{"formula": "Ga₂NP", "sg": "P4̄m2, no. 115", "xc": "DFT-PBE", "shear modulus (Hill average) [GPa]": 63.75, "Young's modulus (Hill average) [GPa]": 158.2, "elastic constant C11 [GPa]": 197.7, "elastic constant C12 [GPa]": 36.82, "elastic constant C13 [GPa]": 71.87, "elastic constant C33 [GPa]": 157.2}
{"formula": "AlSc₂N₃", "sg": "P3̄m1, no. 164", "xc": "DFT-PBE", "density [g/cm³]": 4.183, "mean distance to the nearest neighbour [Å]": 2.174, "lattice constant a [Å]": 3.105, "lattice constant c [Å]": 7.554, "mean distance from the Al site to its 6 nearest neighbours [Å]": 2.121}
{"formula": "Sc2InAlN4", "sg": "R3m", "case": "R3m order with 30% unlike pairs", "xc": "DFT-PBE", "volume [Å³/atom]": 11.2}
{"formula": "Mo₄SeTe₇", "sg": "P3m1, no. 156", "xc": "rev-vdW-DF2", "energy of formation [eV/atom]": -0.30}
{"formula": "Ni₂CoHfSi₄", "sg": "Pm, no. 6", "case": "+1% strain applied along the [100] axis", "xc": "MACE-MPA-0 (machine-learned potential)", "energy relative to the unstrained cell [meV/atom]": 0.433, "uniaxial stress, positive in tension [GPa]": 1.058}
{"formula": "Sn₂PbAu₂Mg", "sg": "R3m, no. 160", "xc": "DFT-PBEsol", "density of states within about 0.2 eV of the Fermi level [states/eV per atom]": 0.418}
{"formula": "h-ScN", "sg": "P63/mmc", "experiment": "ScN (Fm-3m): formation enthalpy -285 kJ/mol (298 K)", "xc": "DFT-PBE", "energy of formation [eV/atom]": -1.84}
{"formula": "SnMg₂GeO₆", "sg": "R3, no. 146", "xc": "MACE-MPA-0 (machine-learned potential)", "remark": "without LO-TO splitting", "top optical phonon [cm-1]": 677}
{"formula": "NiCoIrSi₆", "sg": "I4mm, no. 107", "case": "at a pressure of 3 GPa", "xc": "DFT-PBE", "volume [Å³/atom]": 13.7}
{"formula": "alpha-quartz SiO2", "sg": "P3121", "experiment": "SiO2 (P42/mnm): optical gap 8.75 eV (single crystal, 290 K, optical absorption threshold)", "xc": "HSE06@PBE", "calculated smallest direct gap [eV]": 7.987}
{"formula": "K2MnF6", "sg": "Fm-3m", "xc": "DFT-PBEsol", "volume [Å³/atom]": 15.0}
{"formula": "MnP-type PdSi", "case": "ε_biax = +2.4% in the (010) plane", "xc": "DFT-PBE", "density of states within about 0.2 eV of the Fermi level [states/eV per atom]": 0.290}
{"formula": "beta-Co", "case": "in the ferromagnetic phase", "experiment": "Co (cubic close-packed (fcc), nanocrystalline, Fm-3m): ordered moment 1.8 μB (film, 21.6 nm, for Co, 300 K, SQUID magnetometry)", "xc": "DFT-PBE", "density of states within about 0.4 eV of the Fermi level [states/eV per atom]": 1.116, "spin polarisation near the Fermi level [%]": -61.85, "largest spin moment on one atom [μB]": 1.680}
{"formula": "Cd₂SSe", "sg": "P3m1, no. 156", "case": "at a pressure of 1 GPa", "xc": "DFT-PBEsol", "lattice constant a [Å]": 4.191, "lattice constant c [Å]": 6.846, "density [g/cm³]": 5.354, "mean distance to the nearest neighbour [Å]": 2.540, "shortest distance from Se to its first shell of neighbours [Å]": 2.600, "longest distance from Se to its first shell of neighbours [Å]": 2.627}
{"formula": "cubic GeSe", "xc": "DFT-PBEsol", "shear modulus (Hill average) [GPa]": 49.83, "Young's modulus (Hill average) [GPa]": 119.6, "elastic constant C11 [GPa]": 188.2, "elastic constant C12 [GPa]": 5.52, "elastic constant C44 [GPa]": 32.41, "Poisson's ratio (Hill average)": 0.200}
{"formula": "TiZrBa₂O₆", "sg": "P4/mmm, no. 123", "case": "ε_biax = +1% in the (100) plane", "xc": "DFT-PBEsol", "volume [Å³/atom]": 13.9}
{"formula": "LuY₂LaO₆", "sg": "P3m1, no. 156", "xc": "DFT-PBE", "energy of formation [eV/atom]": -3.50}
{"formula": "cubic perovskite CdCsF₃", "sg": "Pm3̄m, no. 221", "case": "ε_biax = -2.4% in the (001) plane", "xc": "DFT-PBEsol", "remark": "doubtful", "hole mass (harmonic mean over directions) [m_e]": 0.883}
{"formula": "Sb2SeTe2", "case": "sheet, -0.5% uniaxial strain along a shortest lattice vector", "xc": "HSE06@PBE", "calculated band gap [eV]": 1.15}
{"formula": "CoW₇", "sg": "C2/m, no. 12", "xc": "r2SCAN+rVV10", "remark": "not the ground state", "density of states within about 0.2 eV of the Fermi level [states/eV per atom]": 0.462, "spin polarisation near the Fermi level [%]": -5.34, "largest spin moment on one atom [μB]": 1.900}
{"formula": "CSiO₄", "sg": "Cmmm, no. 65", "xc": "DFT-PBEsol", "volume [Å³/atom]": 7.5}
{"formula": "FeSi-type RuSi", "sg": "P213", "experiment": "band gap 0.31 eV (activated resistivity)", "xc": "hybrid DFT (HSE06)", "calculated smallest direct gap [eV]": 0.856}
{"formula": "Mo₄SSe₇", "sg": "P3m1, no. 156", "case": "ε_biax = -1.5% in the (0001) plane", "xc": "PBE+D3(BJ)", "hole mass (harmonic mean over directions) [m_e]": 1.313, "energy relative to the unstrained cell [meV/atom]": 6.676, "mean in-plane stress, positive in tension [GPa]": -3.616}
{"formula": "Fe₂GeO", "sg": "Cmmm, no. 65", "xc": "DFT-PBE", "density of states within about 0.2 eV of the Fermi level [states/eV per atom]": 0.692, "mean Fermi velocity [10⁵ m/s]": 2.730, "spin polarisation near the Fermi level [%]": -37.02, "largest spin moment on one atom [μB]": 2.452}
{"formula": "HgSbSe₂", "sg": "R3̄m, no. 166", "case": "in the unit cell of NaSbSe₂", "xc": "DFT-PBEsol", "calculated band gap [eV]": 0.00}
{"formula": "pyrochlore Nb₂Hg₂O₇", "case": "ε_biax = +0.5% in the (001) plane", "xc": "MACE-MPA-0 (machine-learned potential)", "volume [Å³/atom]": 13.8}
{"formula": "Al₃Co₆TaTi₂", "sg": "Pmm2, no. 25", "xc": "DFT-PBEsol", "longest distance from Ta to its first shell of neighbours [Å]": 2.782}
{"formula": "A15 Ti3Ir", "sg": "Pm-3n", "experiment": "volume 15.64 Å³/atom (diffraction)", "xc": "PET-OMat-S (machine-learned potential)", "volume [Å³/atom]": 15.8}
{"formula": "ω-WB₂", "case": "ε_biax = -1.6% in the (101̄0) plane", "experiment": "unstrained WB2 (P63/mmc): c = 13.867 Å (powder, 300 K, X-ray diffraction); unstrained WB2 (hexagonal): density 12.75 g/cm³", "xc": "DFT (r2SCAN)", "lattice constant c [Å]": 13.75, "density [g/cm³]": 12.72, "mean distance to the nearest neighbour [Å]": 1.921, "shortest distance from W to its first shell of neighbours [Å]": 2.194, "longest distance from W to its first shell of neighbours [Å]": 2.358, "strain normal to the (10-10) plane [%]": 0.874}
{"formula": "Al₃Co", "sg": "Pm3̄m, no. 221", "case": "+1.5% strain applied along the [111] axis", "xc": "CHGNet 0.3.0 (machine-learned potential)", "volume [Å³/atom]": 13.8}
{"formula": "AlAuMg", "sg": "F4̄3m, no. 216", "case": "in the unit cell of LuAuAl", "xc": "DFT-PBEsol", "density of states within about 0.2 eV of the Fermi level [states/eV per atom]": 0.446, "mean Fermi velocity [10⁵ m/s]": 9.506}
{"formula": "VCrCo₂O₆", "sg": "C2, no. 5", "xc": "DFT (r2SCAN)", "net moment [μB/atom]": 0.00}